DFT results

rock-salt CaO (Fm-3m), (001) surface, 14.3 Å film by DFT (PBE) -> calculated smallest valence-to-conduction band gap at the same k-point 2.951 eV; vs observed: bulk CaO (NaCl structure, Fm-3m): smallest direct gap 6.88 eV (2 K, at X)
ordered In0.5Al0.5Sb (P3m1, #156), (11-20) face, 4.5 Å thick film by WC -> calculated smallest valence-to-conduction band gap at the same k-point 1.490 eV
diaspore (HAlO2) (Pnma, #62), (110) face, 5.5 Å thick film by HSE06 hybrid DFT (remark: doubtful: the cells may differ in a second way, such as a distortion that only some of them made, so their differences needn't come from the stated change) -> calculated smallest valence-to-conduction band gap at the same k-point 5.097 eV
wurtzite-derived magnesium germanium nitride by DFT (PBEsol) -> calculated smallest valence-to-conduction band gap at the same k-point 2.757 eV; vs observed: MgGeN2 (Pna21): band gap 4.28 eV (film, optical transmittance)
InGa2P2As (Imm2), (010) surface, 6.0 Å film by PW91 -> calculated smallest valence-to-conduction band gap at the same k-point 0.818 eV
ordered In0.5Ga0.5P0.5As0.5 (R3m, #160), (11-20) face, 6.1 Å thick film by WC -> calculated smallest valence-to-conduction band gap at the same k-point 0.591 eV
O3-sodium cobalt oxide (R-3m, #166) by HSE06 hybrid DFT -> calculated smallest valence-to-conduction band gap at the same k-point 4.305 eV
θ-Al2O3 (C2/m), (100) surface, 11.6 Å film by DFT-LDA -> calculated smallest valence-to-conduction band gap at the same k-point 4.281 eV; vs observed: bulk Al2O3 (R-3c): band gap 9.57 eV (at an unstated temperature, by vacuum ultraviolet spectroscopy)
ordered HgSe0.5Te0.5 (P3m1, #156), (11-20) face, 6.6 Å thick film by HSEsol -> calculated smallest valence-to-conduction band gap at the same k-point 1.782 eV
ordered GeS0.4Te0.6 (Cm, #8), (010) face, 8.0 Å thick film by HSE06@PBE (remark: doubtful) -> calculated smallest valence-to-conduction band gap at the same k-point 1.252 eV
rock-salt MgS (Fm-3m), (001) surface, 15.5 Å film by DFT (PBE) -> calculated smallest valence-to-conduction band gap at the same k-point 3.103 eV
ordered ZnSe0.2Te0.8 (Imm2, #44) by PBE+D3 -> calculated smallest valence-to-conduction band gap at the same k-point 1.353 eV
monoclinic hafnium(IV) oxide, (010) face, 10.4 Å thick film by HSE06@PBE -> calculated smallest valence-to-conduction band gap at the same k-point 3.321 eV; vs observed: bulk HfO2 (monoclinic, P21/c): smallest direct gap 5.61 eV (powder, 300 K, diffuse reflectance)
CdS, (110) film, about 10 Å thick by HSE06@PBE -> calculated smallest valence-to-conduction band gap at the same k-point 2.493 eV
tetragonal silicon(IV) sulfide (I-42d, #122), (110) face, 7.8 Å thick film by HSEsol -> calculated smallest valence-to-conduction band gap at the same k-point 3.344 eV
GaAlSb2 (P3m1), (11-20) surface, 4.4 Å film by PBE0@PBE -> calculated smallest valence-to-conduction band gap at the same k-point 2.686 eV